Computed values

Crystal; Space group; Case; Method; Result; lab value
ferroelectric orthorhombic HfO₂; -; La(Hf)–La(Hf) complex; PBE0; (0/-2) level relative to the valence band maximum 1.40 eV; -
LaBiAl₂O₆ (110); Imm2; top layer Bi₀.₅O₁.₅ (out of BiO₂), then Al, from the bulk band edges; r2SCAN; E_vac − E_VBM 6.78 eV; -
ScB12; Fm-3m; -; r2SCAN; mean atomic volume 7.8 Å3/atom; volume 7.80 Å³/atom (diffraction)
Sr₄FeSbO₈ (010); Cmmm; top layer 2 O, then 2 Sr, from the bulk band edges; HSE06; E_vac − E_VBM 4.38 eV; -